| formula | symmetry | system | method | remark | result | experiment |
|---|---|---|---|---|---|---|
| orthorhombic Ba2SrTi3O9 | Cmmm | - | r²SCAN | - | ΔE_f -3.46 eV/atom | - |
| alpha-lithium aluminum hexahydride | - | - | MS2 | - | hole effective mass (harmonic mean over directions) 1.102 m₀ | - |
| orthorhombic SiSn | I212121 | - | GGA-PBEsol | - | polycrystalline shear wave velocity 2.838 km s⁻¹; elastic-constant Debye temperature T_D 314.4 K | - |
| trigonal Pb2SiGeN4 | P3m1 | -1% biaxial strain in the (0001) plane | PBE+D3(BJ) | - | average volume per atom 15.5 A^3/atom | - |
| tetragonal Sn2Pb3Se4Te | I4mm | - | r²SCAN | doubtful: it includes the strain energy of another functional's geometry | ΔE_f -0.49 eV/atom | - |
| trigonal SiGe3 | P3m1 | -0.75% biaxial strain in the (0001) plane | MACE-MPA-0 (machine-learned potential) | - | energy difference ΔE with respect to the unstrained lattice 1.397 meV atom⁻¹; mean in-plane stress σ_∥ (positive = tensile) -1.337 GPa | - |
| rutile titanium dioxide | - | - | optB86b-vdW | - | average volume per atom 10.5 A^3/atom | volume 10.41 Å³/atom (diffraction) |
| tetragonal WMoO6 | P4/nmm | - | GGA-PBEsol | doubtful: it includes the strain energy of another functional's geometry | ΔE_f -2.08 eV/atom | - |
| Hf2GeO6 | P-3m1 | - | GGA-PBE | - | effective mass of electrons 0.85 m₀ | - |
| orthorhombic Sr2CoBi2O6 | Cmmm | - | PBE+U | - | average volume per atom 15.8 A^3/atom | - |
| cubic cesium hexachlorogermanate | Fm-3m | -2.25% biaxial strain in the (001) plane | GGA-PBE | - | energy difference ΔE with respect to the unstrained lattice 1.911 meV atom⁻¹; mean in-plane stress σ_∥ (positive = tensile) -0.443 GPa | - |
| AlSi2O6 | C222 | -1% biaxial strain in the (001) plane | GGA-PBE | - | DOS near E_F (about ±0.2 eV) 0.680 states/eV per atom | - |
| CdHgSeTe | R3m | +1% uniaxial strain along [0001] | GGA-PBEsol | - | energy difference ΔE with respect to the unstrained lattice 0.495 meV atom⁻¹; uniaxial tensile stress (negative in compression) 0.555 GPa | - |
| trigonal SiGe | P3m1 | on the lattice of SiSn | GGA-PBE | doubtful | DOS near E_F (about ±0.2 eV) 0.049 states/eV per atom | - |
| trigonal zinc germanium nitride | P3m1 | +0.75% biaxial strain in the (0001) plane | LAK | - | energy difference ΔE with respect to the unstrained lattice 1.446 meV atom⁻¹; mean in-plane stress σ_∥ (positive = tensile) 2.788 GPa | - |
| trigonal YScAl2O6 | P-3m1 | +2.4% biaxial strain in the (10-10) plane | r²SCAN | - | energy difference ΔE with respect to the unstrained lattice 11.79 meV atom⁻¹; mean in-plane stress σ_∥ (positive = tensile) 7.255 GPa | - |
| hexagonal ruthenium(III) bromide | P63/mcm | -2.4% biaxial strain in the (0001) plane | r2SCAN+D3(BJ) | - | DOS near E_F (about ±0.2 eV) 0.687 states/eV per atom; energy difference ΔE with respect to the unstrained lattice 4.336 meV atom⁻¹; mean in-plane stress σ_∥ (positive = tensile) -1.048 GPa | - |
| Pb5S4Se | I-4m2 | - | SCAN | - | theoretical E_gap 0.72 eV | - |
| IrCoAl2 | P4/mmm | - | SevenNet-l3i5 (machine-learned potential) | - | Hill shear modulus 85.28 GPa; VRH-averaged elastic modulus E 226.0 GPa; C11 287.0 GPa; C12 162.3 GPa; C13 183.0 GPa; C33 317.1 GPa | - |
| HfTa2NbC4 | Pmm2 | - | r²SCAN | - | average volume per atom 11.5 A^3/atom | - |
| cubic Cs2NaBiF6 | Fm-3m | - | CHGNet 0.3.0 (machine-learned potential) | - | Hill shear modulus 10.85 GPa; VRH-averaged elastic modulus E 28.33 GPa; C11 37.30 GPa; C12 17.80 GPa; C44 11.65 GPa; Poisson's ratio (Voigt–Reuss–Hill average) 0.306 | - |
| orthorhombic barium titanate | Amm2 | -1.2% biaxial strain in the (001) plane | PET-MAD-S 1.6 (machine-learned potential) | - | energy difference ΔE with respect to the unstrained lattice 3.961 meV atom⁻¹; mean in-plane stress σ_∥ (positive = tensile) -4.163 GPa | - |
| monoclinic RbCr2F7 | P2/m | - | PBE+U | - | length of lattice vector a 6.309 Å; b 3.920 Å; c 6.967 Å; conventional unit-cell parameter β 100.5 ° | - |
| rhombohedral Mg2HfGeO6 | R3 | - | HSE | - | theoretical E_gap 5.51 eV | - |
| pseudocubic cadmium indium selenide | - | -0.5% biaxial strain in the (001) plane | MACE-MPA-0 (machine-learned potential) | - | average volume per atom 30.7 A^3/atom | - |
| zinc-blende tin carbide | - | - | DFT-LDA | - | K_0 143 GPa | - |
| monoclinic MgCd2ZnTe4 | Cm | - | HSE06@PBE | - | theoretical E_gap 1.73 eV | - |
| Mo4S3O5 | - | sheet | r²SCAN | doubtful | IP 5.65 eV | - |
| rhombohedral Sn4S7Se | R3m | -2.4% biaxial strain in the (10-10) plane | DFT-LDA | - | c 17.30 Å; crystallographic density D_x 4.871 g/cm^3; avg. NN distance r_NN 2.547 Å; minimum first-shell coordination distance d_min of S 2.529 Å; largest S–ligand distance in the first coordination shell 2.580 Å; perpendicular strain ε_⊥ along the (10-10) normal 1.525 % | - |
| cubic Ba2PtCdC6 | Fm-3m | - | GGA-PBEsol | - | DOS near E_F (about ±0.2 eV) 1.087 states/eV per atom | - |
| orthorhombic Sr2ScTaO6 | Amm2 | on the lattice of Ba2ScTaO6 | GGA-PBE | - | avg. NN distance r_NN 2.134 Å; avg. NN distance at the Sr site (12 neighbors) 2.968 Å | - |
| monoclinic PdNi3Si4 | Pm | -0.5% uniaxial strain along [100] | GFN1-xTB (tight binding) | doubtful: it relaxed to a cell whose proportions differ from the given one's by over 8% | energy difference ΔE with respect to the unstrained lattice 0.195 meV atom⁻¹; uniaxial tensile stress (negative in compression) -0.443 GPa | - |